Crystal	Symmetry	Case	Method	Remark	Result	experimental value
L12 Fe3Ge	-	-	revTPSS	-	average DOS within approximately ±0.2 eV of the Fermi level 0.636 states/eV per atom; average Fermi velocity 2.804 10⁵ m/s; spin polarization near the Fermi level -48.52 %; largest atomic spin magnetic moment 2.159 μ_B	ordered moment 2.2 μB (for Fe, by magnetisation measurements)
W2O3S3	Cmm2	-	DFT-PBEsol	-	mean atomic volume 24.1 Å³/atom	-
Cr3AlN	Pm-3m	-	DFT-PBEsol	-	mean atomic volume 10.8 Å³/atom	-
PtSSe	-	atomically thin sheet	MS2	doubtful	ionization potential 6.56 eV	-
body-centered cubic elemental gallium	Im-3m	-	PET-OMat-S (machine-learned potential)	-	energy difference ΔE with respect to the I-43d phase 8.04 meV/atom	-
Pb2TeS	R-3m	+3% biaxial strain parallel to (0001)	DFT (r2SCAN)	-	E_strain 11.73 meV/atom; mean in-plane stress (negative in compression) 2.017 GPa	-
NiAs-type titanium monoantimonide	-	-	AM05	-	average DOS within approximately ±0.2 eV of the Fermi level 0.893 states/eV per atom; average Fermi velocity 2.550 10⁵ m/s	-
LuVIn	Fmm2	+1.5% biaxial strain parallel to (010)	MACE-MPA-0 (machine-learned potential)	-	E_strain 3.648 meV/atom; mean in-plane stress (negative in compression) 1.777 GPa	-
Sn2PbSi	R3m	-	PET-OMat-S (machine-learned potential)	-	mean atomic volume 34.0 Å³/atom	-
Fe3CdSn	R3m	-	DFT-PBE	-	average DOS within approximately ±0.2 eV of the Fermi level 0.934 states/eV per atom; spin polarization near the Fermi level -43.83 %; largest atomic spin magnetic moment 2.261 μ_B	-
HfNi2	Fd-3m	constrained to the HfZn2 lattice	DFT (LDA)	-	average DOS within approximately ±0.2 eV of the Fermi level 0.680 states/eV per atom; largest atomic spin magnetic moment 0.000 μ_B	-
HfZrSeS3O2	-	atomically thin sheet, biaxially strained in plane by -1%	DFT-PBE	-	electron effective mass m* 0.81 m_e	-
Ge5C3	P-43m	uniaxially strained by +2% along [001]	GFN1-xTB (tight binding)	-	E_strain 2.704 meV/atom; tension-positive uniaxial stress 2.891 GPa	-
CuSe (cupric selenide)	F-43m	-	r²SCAN+D3(BJ)	-	E_form -0.16 eV/atom	CuSe (P63/mmc): formation enthalpy -33.5 kJ/mol, or -0.1736 eV/atom (powder, 298.15 K, EMF)
Nb6BiSb	Pm-3	-	DFT-PBEsol	-	E_form -0.19 eV/atom	-
LaYNb2O8	C2	uniaxially strained by -0.5% along [010]	r²SCAN+rVV10	-	calculated energy gap 4.13 eV	-